Simulation summary

Task: estimate the WC result for ScAlN2 (P3m1, trigonal) ((0001) in-plane biaxial strain of -0.8%).
Answer: calculated smallest direct gap 2.973 eV

Task: estimate the r2SCAN result for PdAuAgIn (I-4m2) (-3.6% biaxial strain in the (100) plane, other dimensions held).
Answer: density of states within about 0.2 eV of the Fermi level 0.327 states/eV per atom, mean Fermi velocity 10.82 10⁵ m/s, energy relative to the unstrained cell 44.33 meV/atom and mean in-plane stress, positive in tension -12.70 GPa

In experiments on TiPd3 (Pm-3m), the volume is 13.94 Å³/atom (diffraction).
Q: What does EAM (force field) give for TiPd3 (I4/mmm, tetragonal)?
A: The volume is 15.7 Å³/atom.

When ZrS2 (phase not stated) is measured, the band gap is 1.7 eV (bulk).
Task: estimate the LDA result for ZrS2 (R-3m).
Answer: calculated band gap 0.68 eV

Q: What does r2SCAN give for PdRu7Si4 (I-42m, tetragonal) (remark: without LO-TO splitting)?
A: The highest zone-center phonon is 395 cm-1.

Task: estimate the PBEsol+SOC result for VPd3Au2 (Cmmm, orthorhombic) (remark: not the ground state).
Answer: magnetic moment 0.26 μB/atom

Task: estimate the MS-PBEl result for Ag4Cd2Si2SeS7 (Pm, monoclinic).
Answer: hole mass (harmonic mean over directions) 0.811 m_e

Task: estimate the HSE06 result for TiNbAl4 (Amm2, orthorhombic).
Answer: calculated band gap 0.00 eV

Task: estimate the HSE03 result for Ta8Cu (I4/mmm, tetragonal).
Answer: calculated band gap 0.00 eV

Task: estimate the r2SCAN result for W4Nb3Mo (Cm, monoclinic) ((001) in-plane biaxial strain of +1.5%).
Answer: density of states within about 0.2 eV of the Fermi level 0.486 states/eV per atom, energy relative to the unstrained cell 8.922 meV/atom and mean in-plane stress, positive in tension 5.615 GPa

Q: What does PBEsol give for B5N2P2Sb (R3m, rhombohedral)?
A: The lowest optical phonon at the zone centre (negative if imaginary) is 76.22 cm⁻¹.

Task: estimate the optB88-vdW result for Ti7VC4 (R3m, rhombohedral).
Answer: density of states within about 0.4 eV of the Fermi level 0.670 states/eV per atom

Measurements on GdVO4 (I41/amd) find a volume of 13.63 Å³/atom (diffraction).
Q: What does HSE06 give for GdVO4 (P4/nbm, tetragonal)?
A: The volume is 12.1 Å³/atom.

Q: What does r2SCAN+rVV10 give for GeSbSe3 (R3m, rhombohedral)?
A: The density of states within about 0.2 eV of the Fermi level is 0.516 states/eV per atom, the shear modulus (Hill average) is 10.02 GPa, the Young's modulus (Hill average) is 27.50 GPa, the elastic constant C11 is 73.79 GPa, the elastic constant C12 is 47.53 GPa and the elastic constant C13 is 18.99 GPa.

Q: What does r2SCAN+SOC give for BaSrCu2Zn2 (P-3m1, trigonal)?
A: The volume is 24.9 Å³/atom.

Task: estimate the SevenNet-l3i5+D3(BJ) (machine-learned potential) result for LiTeO3F (C2/m, monoclinic) (remark: doubtful: it relaxed to a cell whose proportions differ from the given one's by over 8%).
Answer: bulk modulus 33 GPa

Task: estimate the PBEsol result for NiPd (R-3m).
Answer: volume 12.7 Å³/atom

Q: What does PBEsol give for WCo2 (Fd-3m, cubic)?
A: The volume is 11.6 Å³/atom.

Task: estimate the HSE06 result for kotulskite (PdTe) (P63/mmc) (-2.4% biaxial strain in the (10-10) plane).
Answer: density of states within about 0.2 eV of the Fermi level 0.362 states/eV per atom, mean Fermi velocity 6.918 10⁵ m/s, energy relative to the unstrained cell 7.671 meV/atom and mean in-plane stress, positive in tension -2.681 GPa

In experiments on BaTiO3 (P4mm), the smallest direct gap is 3.05 eV (298 K, optical absorption).
Q: What does HISS give for rhombohedral BaTiO3 (R3m, rhombohedral)?
A: The calculated smallest direct gap is 5.150 eV.

Q: What does r2SCAN give for ZnCdHgAsI3 (Pm)?
A: The mean distance from Cd to its 4 nearest neighbours is 2.808 Å and the mean distance from Zn to its 4 nearest neighbours is 2.646 Å.

Task: estimate the PBEsol result for YNi (Pm-3m, cubic).
Answer: density of states within about 0.2 eV of the Fermi level 0.661 states/eV per atom, mean Fermi velocity 6.179 10⁵ m/s, Drude plasma energy (mean over directions) 6.057 eV and resistivity times mean free path, ρλ (mean over directions) 8.333 10⁻¹⁶ Ω m²

Q: What does AM05 give for Sc2S (P4/nmm, tetragonal)?
A: The lowest optical phonon at the zone centre (negative if imaginary) is 105.0 cm⁻¹.

Q: What does PBEsol give for NaSrCaInBr6 (R3)?
A: The elastic constant C13 is 16.95 GPa, the elastic constant C33 is 24.22 GPa, the elastic constant C44 is 8.18 GPa, the Poisson's ratio (Hill average) is 0.370, the longitudinal speed of sound in a polycrystal is 2.796 km/s and the transverse speed of sound in a polycrystal is 1.270 km/s.